Simulation summary

At the DFT (r2SCAN) level, GeN4SiZr in Imma (under biaxial strain of +0.5% in the (001) plane) shows a longest N–X distance (X = first-shell neighbor) of 2.181 Å and a relative change in the (001) interplanar spacing of -0.483 %.
According to PET-MAD-S 1.6 (machine-learned potential), Al3CoCu2LiScTa in Pm (under biaxial strain of +0.8% in the (001) plane) has an elastic strain energy of 0.954 meV per atom and an average of the two in-plane principal stresses (tension taken as positive) of 1.255 GPa.
According to TM, PtNO2F6 in Cmmm (at 6 GPa) has a net spin moment of 0.10 Bohr magnetons per atom.
According to HSE06+D3, C3H20N4Te10 in Fmm2 has a volumetric mass density of 3.192 g/cm3, an average nearest-neighbor distance ⟨dNN⟩ of 1.438 Å, an a of 8.866 Å, a b-axis length of 22.23 Å, a length of lattice vector c of 14.66 Å and an average distance from the Te site to its first coordination shell of 1.929 Å.
At the DFT (r2SCAN) level, tantalum molybdenum nitride (Ta3MoN2) in P-3m1 (ordering with P-3m1 symmetry, 12% of pairs unlike) shows a density of electronic states g(E) within roughly 0.4 eV on either side of the Fermi level of 0.510 states/eV per atom and a ΔE relative to the P3m1 configuration of 1.747 meV per atom.
According to DFT (LDA), In2Al2BP5 in Cm has an effective mass of electrons of 0.44 mₑ.
According to hybrid DFT (HSE06), Zr3Mo5 in Im-3m has a density of electronic states g(E) within roughly 0.2 eV on either side of the Fermi level of 1.073 states/eV per atom.
At the MACE-MPA-0 (machine-learned potential) level, intermetallic Ta5Mn4Ni in P4/mmm (under biaxial strain of +1% in the (001) plane) shows an atomic volume of 14.5 Å³ per atom.
According to DFT (r2SCAN), RbAlP in C2/m has a mean distance between the aluminum site and the 4 closest atoms of 2.564 Å.
According to MACE-MPA-0 (machine-learned potential), TaGe2 in Pnma has an atomic volume of 16.9 Å³ per atom. In experiments on TaGe2 (P6222), the volume is 15.79 Å³/atom (diffraction).
At the DFT (PBEsol) level, intermetallic CoAg4Al3 in R3m (FM state) shows an a of 2.845 Å, a length of lattice vector c of 52.13 Å, a volumetric mass density of 7.789 g/cm3 and an average nearest-neighbor distance ⟨dNN⟩ of 2.652 Å.
According to DFT (PBEsol), barium zirconium sulfide (Ba2Zr2S5) in P4/mmm has a K0 of 64 GPa.
According to PET-OMAD-S (machine-learned potential), S6Si5 in C2/m has an atomic volume of 16.8 Å³ per atom.
At the DFT (PBEsol) level, silver tetracyanoborate in P-43m (-0.8% uniaxial deformation along [001]) (remark: doubtful) shows a hole effective mass mh* harmonically averaged over directions of 3.909 mₑ.
According to DFT (r2SCAN), strontium tin sulfide (SrSnS3) in Pm-3m (at p = 12 GPa) has a density of electronic states g(E) within roughly 0.2 eV on either side of the Fermi level of 0.298 states/eV per atom, a shear modulus (VRH average) of 47.97 GPa, a Young's modulus E in the Hill approximation of 126.6 GPa, a c11 of 222.6 GPa, a c12 of 63.88 GPa and a c44 of 33.83 GPa.
At the DFT (PBEsol) level, uranium platinum silicide (UPt2Si2) in I4/mmm shows an a of 3.987 Å, a length of lattice vector c of 10.35 Å, a volumetric mass density of 13.81 g/cm3 and an average nearest-neighbor distance ⟨dNN⟩ of 2.506 Å.
According to hybrid DFT (HSE06), intermetallic Nb4W2CoAg in R-3m (remark: doubtful: it includes the strain energy of another functional's geometry) has an E_f of 0.13 eV/atom.
According to hybrid DFT (HSE06), Al3As4In4Sb3 in R3m has a calculated minimum direct band gap of 0.207 eV.
At the DFT (r2SCAN) level, intermetallic ZrCo7 in Fm-3m shows a density of electronic states g(E) within roughly 0.2 eV on either side of the Fermi level of 0.474 states/eV per atom, a spin polarization near EF of -66.75 %, a shear modulus (VRH average) of 85.00 GPa, a Young's modulus E in the Hill approximation of 218.8 GPa, a c11 of 230.8 GPa and a c12 of 141.8 GPa.
According to RPA@r²SCAN, intermetallic TaCu5 in P-62m has an E_f of 0.11 eV/atom.
According to GAM, Mo2GaC in R3m has an atomic volume of 13.0 Å³ per atom.
According to DFT (PBEsol), thallium ytterbium selenide (TlYbSe2) in P63/mmc has an elastic Debye temperature θD of 195.3 K.
According to DFT (LDA), iron nickel germanide (FeNi6Ge) in P4/mmm (+0.8% uniaxial deformation along [001]) has a net spin moment of 0.65 Bohr magnetons per atom.
According to DFT (r2SCAN), Cu2HfP2 in P-3m1 (-1.5% biaxial strain in the (0001) plane) has a density of electronic states g(E) within roughly 0.2 eV on either side of the Fermi level of 0.117 states/eV per atom, an elastic strain energy of 6.263 meV per atom and an average of the two in-plane principal stresses (tension taken as positive) of -4.410 GPa.
According to AM05, intermetallic RuPtCuAl in F-43m has an average vF of 2.399 10⁵ m/s.
At the HSE06+D3(BJ) level, S6Sn3Te2Ti in P3m1 (remark: doubtful: it includes the strain energy of another functional's geometry) shows an E_f of -0.64 eV/atom.
At the DFT (r2SCAN) level, alpha-C2SiTi3 (+1.5% shear deformation between [11-20] and [0001]) shows a density of electronic states g(E) within roughly 0.4 eV on either side of the Fermi level of 0.300 states/eV per atom, an elastic strain energy of 1.304 meV per atom and a shear stress of 2.354 GPa.
At the BEEF-vdW level, Ge6Se5Te in C2/m (at p = 2 GPa) shows an atomic volume of 23.9 Å³ per atom.
According to PET-MAD-S 1.6 (machine-learned potential), AgRa2ReO6 in Fm-3m has a shear modulus (VRH average) of 29.90 GPa, a Young's modulus E in the Hill approximation of 79.73 GPa, a c11 of 129.3 GPa, a c12 of 54.80 GPa, a c44 of 25.79 GPa and a Poisson's ratio (Voigt–Reuss–Hill average) of 0.333.
At the N12 level, intermetallic Mg5NiIn in P4/mmm (under biaxial strain of -0.75% in the (001) plane) shows an atomic volume of 19.9 Å³ per atom.
At the hybrid DFT (HSE06) level, La2Ni3MnGa4 in P-4m2 shows an atomic volume of 18.4 Å³ per atom.
At the DFT (r2SCAN) level, CHfNbSi in P-3m1 shows an atomic volume of 14.7 Å³ per atom.